DFT results

compound  symmetry  system  lab value  functional  remark  highest Γ-point phonon frequency [cm-1]
A-type La2O3  -  -  highest zone-centre phonon = 408 cm⁻¹ (single crystal, Raman spectroscopy)  PBE  without LO-TO splitting  427
Al2Ru  I4/mmm, #139  pressurized to 5 GPa  -  LDA  without LO-TO splitting  470
CaSrZr2O6  Cmmm  -  -  MACE-MPA-0+D3(BJ) (machine-learned potential)  without LO-TO splitting  749
ZrGe2O6  C222, #21  -  -  SevenNet-0 (machine-learned potential)  without LO-TO splitting  966
SnSi3  P-3m1  -  -  GFN1-xTB (tight binding)  without LO-TO splitting  456
wurtzite GaP  P63mc, #186  biaxially strained by -0.75% in the (0001) plane  unstrained GaP (zinc blende, F-43m): highest zone-centre phonon = 367 cm⁻¹ (Raman spectroscopy)  PBE  without LO-TO splitting  357
CuTlO  Cmme, #67  -  -  SevenNet-0 (machine-learned potential)  doubtful: it relaxed to a cell whose proportions differ from the given one's by over 8%; without LO-TO splitting  783
CuAu-ordered InCuSe2  -  ε_[001] = +2%, uniaxial  unstrained InCuSe2 (I-42d): highest zone-centre phonon = 212 cm⁻¹ (unpolarised far-infrared reflectivity)  optB88-vdW  without LO-TO splitting  201
B2 RuAl  -  -  -  PBE  without LO-TO splitting  311
GaScYN3  P3m1, #156  using the YScInN3 cell parameters  -  r²SCAN  without LO-TO splitting  570
TiNbCo2Si2  P21/m  -  -  PET-OMat-S (machine-learned potential)  without LO-TO splitting  429
InSc2N3  Immm, #71  -  -  PET-OMat-S (machine-learned potential)  without LO-TO splitting  533
CuLaOSe  P4/nmm, #129  uniaxial [100] strain of +2%, laterally clamped  -  PBEsol  without LO-TO splitting  426
HgNi2Se3  P-3m1, #164  -  -  PET-OMat-S (machine-learned potential)  without LO-TO splitting  280
WMoS2Se2  P-6m2  +3% biaxial strain in the (0001) plane, other dimensions held  -  PBE+D3(BJ)  without LO-TO splitting  438
WZ GaAs  -  biaxially strained by -0.75% in the (0001) plane  GaAs (P63mc): highest zone-centre phonon = 267 cm⁻¹ (nanostructure, Raman scattering at room temperature)  PET-OMAD-S (machine-learned potential)  without LO-TO splitting  259